DFT results

Crystal	Space group	Case	Method	Remark	Result	measured
Sb₂S₃	R3̄m	(0001) in-plane biaxial strain of +0.75%	PBE+D3(BJ)	-	lowest optical phonon at the zone centre (negative if imaginary) 55.72 cm⁻¹	-
Y₂Pd₂Pb	P4/mbm	-	r2SCAN	-	volume 23 Å³ per atom	volume = 21.95 Å³/atom (diffraction)
NaBiTiSnO6	R3	-3% uniaxial strain along [11-20]	PET-OMat-S (machine-learned potential)	-	volume 13 Å³ per atom	-
InGaSe₂	R3m	-	LDA	doubtful: the gap is so narrow that the bands may be inverted	mean electron effective mass 0.05 electron masses	-
YVSe₄	P6̄m2	-	optB88-vdW	doubtful	density of states at the Fermi level 0.810 states/eV per atom	-
β1-Ni₃Si	-	(001) in-plane biaxial strain of -1%	GFN1-xTB (tight binding)	without LO-TO splitting	highest zone-center phonon frequency 163 cm⁻¹	-
SrMgO₂	R3̄m	-	SevenNet-l3i5 (machine-learned potential)	-	formation energy -2.5 eV per atom	-
InB₂P₃	P3m1	-	PBE	-	density 3.914 g/cm³; mean distance to the nearest neighbour 2.061 Å; lattice constant a 3.156 Å; lattice constant c 11.28 Å; mean distance from the In site to its 4 nearest neighbours 3.043 Å	-
CaIrO3-type Ga2O3	Cmcm	-	PBEsol	-	formation energy -1.7 eV per atom	Ga2O3 (C2/m): formation enthalpy = -1080 kJ/mol (298 K)
1T-TaS₂	P3̄m1	-	vdW-DF-C09	-	density of states within about 0.2 eV of the Fermi level 0.480 states/eV per atom; mean Fermi velocity 5.461 10⁵ m/s	-
TmFe₆Au₃Al	R3̄c	-	PBE	-	formation energy 0.1 eV per atom	-
Ag₂ZnHgAs₂S₆	P1	-	PET-OMat-S (machine-learned potential)	without LO-TO splitting	highest zone-center phonon frequency 359 cm⁻¹	-
MgYCr3O8	Cm	-	PBE+U	-	lattice constant a 10.32 Å; lattice constant b 5.948 Å; lattice constant c 5.058 Å; β of the conventional cell 90.60 °	-
ZrRe₂O₈	-	two-dimensional crystal	PBEsol	doubtful	mean distance to the nearest neighbour 1.796 Å; height between the outermost atoms 7.091 Å; mean distance from the Re site to its 4 nearest neighbours 1.780 Å	-
TiS₂	Pa3̄	-	r2SCAN	-	density of states within about 0.4 eV of the Fermi level 0.392 states/eV per atom	-
TaNbC2	P-6m2	+2.4% biaxial strain in the (11-20) plane	PET-OMat-S (machine-learned potential)	-	volume 12 Å³ per atom	-